| formula | symmetry | case | theory | cell volume per atom [Å3/atom] | experiment |
|---|---|---|---|---|---|
| 3C-SiC | F-43m | +2% uniaxial strain along [001] | MACE-MPA-0 (machine-learned potential) | 10.6 | unstrained SiC (F-43m): volume = 10.35 Å³/atom (diffraction) |